PBE gives AgPb3 (space group Pm-3m) a K$_0$ of 45 GPa.
PET-OMat-S (machine-learned potential) gives KLiNb2O6 (space group R3m) (-0.8% biaxial strain in the (0001) plane) a volume per atom of 17.0 Å³/atom.
r2SCAN gives HfW$_2$MoN$_4$ (space group P$\bar{3}$m1) (+1.2% (11$\bar{2}$0) biaxial strain) an out-of-plane strain ε$_⊥$ for the (11$\bar{2}$0) orientation of -0.850 %.
HSE06@PBE predicts that Br3 Cs1 Mg1 (space group P6₃/mmc) (using the CsCdBr₃ cell parameters) has a calculated minimum direct band gap of 5.032 eV.
r2SCAN gives Cd$_3$Pr (space group R$\bar{3}$m) (remark: doubtful) a near-Fermi-level density of states (DOS, window half-width ≈ 0.4 eV) of 0.957 states/eV per atom.
PBEsol gives HfTiO4 (space group P21212) a calculated minimum direct band gap of 2.718 eV.
MACE-MPA-0 (machine-learned potential) gives ordered Ga$_{0.5}$Al$_{0.5}$ (space group C2/m) (under biaxial strain of +3% in the (001) plane, other dimensions fixed) a strain energy of 11.94 meV atom⁻¹ and an avg. in-plane stress (+ = tension) of 3.304 GPa.
PBEsol predicts that SnReO$_5$ (space group Amm2) has a magnetic moment per atom of 0.07 μB/atom.
PBEsol gives SrMnS$_3$ (space group P6$_3$mc) (remark: doubtful) a near-Fermi-level density of states (DOS, window half-width ≈ 0.2 eV) of 0.200 states/eV per atom and a spin polarization near the Fermi level of -24.55 %.
PBEsol predicts that Sn$_3$TeSe$_3$S$_2$ (space group R3) has a CBM effective mass of 0.28 m₀.
PBEsol gives MoW3 (space group Fm-3m) (+2% biaxial strain in the (001) plane, other dimensions held) an average nearest-neighbor distance of 2.761 Å, a shortest center-to-vertex distance in the Mo coordination polyhedron of 2.761 Å and a longest Mo–X distance (X = first-shell neighbor) of 2.761 Å.
HSE06 predicts that InAl2P2Sb (space group P3m1) (on the lattice of InAl2P2As) has a calculated minimum direct band gap of 1.548 eV.
PET-OMat-S (machine-learned potential) predicts that cubic chromium mononitride (remark: not the ground state) has a volume per atom of 8.8 Å³/atom. In the lab, it shows a volume of 8.92 Å³/atom (diffraction).
PET-OMat-S (machine-learned potential) predicts that ordered PtGe$_{0.5}$Si$_{0.5}$ (space group P4/mmm) (at 4 gigapascals) has a volume per atom of 15.3 Å³/atom.
PBE+U gives Eu2AlSi (space group C2/c) a magnetic moment per atom of 3.51 μB/atom.
r2SCAN gives GePb$_5$C$_5$Sn (space group Cm) (remark: doubtful: it includes the strain energy of another functional's geometry) a ΔH$_f$ of 1.16 eV atom⁻¹.
r2SCAN gives LaScO$_3$ (lanthanum scandium oxide) (space group P3m1) a hole effective mass (harmonic mean over directions) of 2.027 m₀.
PBEsol gives Mn$_2$Cu$_3$ (space group C2/m) a lattice parameter a of 8.520 Å, a unit-cell parameter b of 2.609 Å, a cell length c of 6.253 Å, a crystal density of 8.365 g cm⁻³, an average nearest-neighbor distance of 2.535 Å and an angle β between the conventional lattice vectors a and c of 120.9 degrees.
rSCAN predicts that A-type Y2O3 (space group P-3m1) has a calculated band-gap energy of 4.73 eV. Experimentally, Y2O3 (Ia-3) has a band gap of 5.6 eV (approximate).
rev-vdW-DF2 predicts that Ag$_5$Cu$_2$Al$_5$ (space group P3m1) ([1$\bar{1}$00]–[11$\bar{2}$0] shear strain: +1.5%) (remark: doubtful) has a near-Fermi-level density of states (DOS, window half-width ≈ 0.4 eV) of 0.345 states/eV per atom and a strain energy of 0.052 meV atom⁻¹.
PET-OMAD-S (machine-learned potential) gives In$_2$Ga$_2$AlSb$_5$ (space group C222$_1$) a ΔH$_f$ of -0.09 eV atom⁻¹.
PBEsol predicts that Co3Ni3Cu2 (space group Pmm2) (+2% biaxial strain in the (100) plane) has a volume per atom of 10.9 Å³/atom.
PBE gives Cl2 Mo1 P2 W1 (space group P6̄m2) (at a pressure of 6 GPa) a near-Fermi-level density of states (DOS, window half-width ≈ 0.2 eV) of 0.646 states/eV per atom.
PBE gives ordered Hf$_{0.5}$Zr$_{0.5}$O$_2$ (space group Pmmn) a ΔH$_f$ of -3.42 eV atom⁻¹.
PBEsol gives Mn3GaN (space group Pm-3m) a magnetic moment per atom of 0.57 μB/atom.
LAK gives HfNi$_4$Sn (space group F$\bar{4}$3m) a near-Fermi-level density of states (DOS, window half-width ≈ 0.2 eV) of 0.730 states/eV per atom.
PET-MAD-S 1.6 (machine-learned potential) predicts that Si (elemental silicon) (space group Ia$\bar{3}$) (+1.5% (001) biaxial strain) has a lowest q = 0 optical phonon frequency ν$_{opt}$ (minus sign if imaginary) of 175.4 cm-1.
rev-vdW-DF2 gives TiTaNbC$_3$ (space group P$\bar{3}$m1) (ordered P$\bar{3}$m1 structure with 33% unlike-atom pairs) a ΔH$_f$ of -0.76 eV atom⁻¹.
PET-OMat-S (machine-learned potential) predicts that Ta$_2$O$_5$ (tantalum(V) oxide) (space group Pmm2) (at 5 gigapascals) has a volume per atom of 12.5 Å³/atom. Experimentally, Ta2O5 (Pmmm) at ambient pressure has a volume of 12.73 Å³/atom (diffraction).
CHGNet 0.3.0 (machine-learned potential) predicts that anatase titania (space group I4$_1$/amd) (under biaxial strain of +1.5% in the (001) plane, other dimensions fixed) has a strain energy of 6.435 meV atom⁻¹ and an avg. in-plane stress (+ = tension) of 6.180 GPa.
r2SCAN gives ordered Zr$_{0.5}$Ti$_{0.5}$Si$_2$ (space group F222) (-1.6% (010) biaxial strain) a longest Si–X distance (X = first-shell neighbor) of 3.303 Å and an out-of-plane strain ε$_⊥$ for the (010) orientation of 0.406 %.
PBEsol gives cubic perovskite TlGeI$_3$ a lowest q = 0 optical phonon frequency ν$_{opt}$ (minus sign if imaginary) of -35.19 cm-1.